Simulation summary

Within vdW-DF-cx, silver monobromide (No. 63) is found to have a volume per atom of 22.1 Å³/atom. When AgBr (Fm-3m) is measured, the volume is 24.07 Å³/atom (diffraction).

LiIrZn2 (No. 225) was studied in DFT (r2SCAN), where its volume per atom equals 13.3 Å³/atom.

BaPdGe (No. 198) was studied in DFT (r2SCAN), where its volume per atom equals 26.3 Å³/atom.

Within DFT (r2SCAN), Ba2Pb (No. 62) is found to have a volume per atom of 45.3 Å³/atom.

LiGaGe (P63mc) was studied in DFT (r2SCAN), where its volume per atom equals 17.1 Å³/atom. When it is measured, the volume is 17.07 Å³/atom (diffraction).

mercuric silicofluoride (No. 148) was studied in DFT (r2SCAN), where its volume per atom equals 12.5 Å³/atom.

RaSr3 (No. 225) was studied in DFT (r2SCAN), where its volume per atom equals 59.7 Å³/atom.

NaAu2 (No. 227) was studied in DFT (r2SCAN), where its volume per atom equals 20.1 Å³/atom. In the lab, NaAu2 (Fd-3m) shows a volume of 20.16 Å³/atom (diffraction).

Within r2SCAN+rVV10, TlLu2CuTe4 (No. 160) is found to have a volume per atom of 29.9 Å³/atom.

Within hybrid DFT (HSE06), LiCuTa2O6 (No. 146) is found to have a volume per atom of 10.8 Å³/atom.

RaTl2Bi2Se2 (No. 166) was studied in r2SCAN+rVV10, where its volume per atom equals 35.1 Å³/atom.

Within r2SCAN+rVV10, alpha-tetraphosphorus tetrasulfide is found to have a volume per atom of 23.2 Å³/atom. In experiments on it, the volume is 23.57 Å³/atom (diffraction).

Zr2AlN MAX phase was studied in DFT (PBE), where its volume per atom equals 16.5 Å³/atom.

thallium monoselenide (No. 221) was studied in DFT (r2SCAN), where its volume per atom equals 25.8 Å³/atom. Measurements on TlSe (I4/mcm) find a volume of 28.02 Å³/atom (diffraction).

Within DFT (r2SCAN), Pd2AgHg (No. 139) is found to have a volume per atom of 16.7 Å³/atom.

KCaI3 (R3c) was studied in r2SCAN+rVV10, where its volume per atom equals 42.8 Å³/atom.

Cs2BaMgCl6 (No. 225) was studied in r2SCAN+rVV10, where its volume per atom equals 32.3 Å³/atom.

Within hybrid DFT (HSE06), CuBSe2 (P-4m2) is found to have a volume per atom of 17.1 Å³/atom.

Within DFT (r2SCAN), TbRu2CP (No. 63) is found to have a volume per atom of 14.6 Å³/atom.

lead(II) zirconate (No. 38) was studied in DFT (r2SCAN), where its volume per atom equals 14.7 Å³/atom. As measured, it has a volume of 14.36 Å³/atom (diffraction).

Na3CoC3O3 (No. 189) was studied in DFT (r2SCAN), where its volume per atom equals 15.2 Å³/atom.

Within rev-vdW-DF2, ThRh2Si2 (I4/mmm) is found to have a volume per atom of 17.1 Å³/atom.

Li2RhP2 (No. 36) was studied in DFT (r2SCAN), where its volume per atom equals 14.7 Å³/atom.

CsLaZr2O6 (Pmc21) was studied in DFT (PBEsol), where its volume per atom equals 14.3 Å³/atom.

Ga3TaSi2N4 (No. 187) was studied in r2SCAN+rVV10, where its volume per atom equals 13.2 Å³/atom.

Within DFT (r2SCAN), Ga3Si5P2 (No. 166) (spin polarization neglected) is found to have a volume per atom of 20.5 Å³/atom.

Within DFT (r2SCAN), KNa2Ag2Cl5 (I4/mmm) is found to have a volume per atom of 23.4 Å³/atom.

CaPbTi2O6 (No. 6) was studied in r2SCAN+rVV10, where its volume per atom equals 11.7 Å³/atom.

Within optB86b-vdW, cadmium hydroxide fluoride (No. 31) is found to have a volume per atom of 11.6 Å³/atom.

mercury(II) chromate (No. 74) (spin polarization neglected) was studied in r2SCAN+rVV10, where its volume per atom equals 14.1 Å³/atom.

Within DFT (r2SCAN), CsPt4Si4 (No. 97) is found to have a volume per atom of 18.9 Å³/atom.

Cs4RbAu2Cl3 (Amm2) was studied in r2SCAN+rVV10, where its volume per atom equals 34.3 Å³/atom.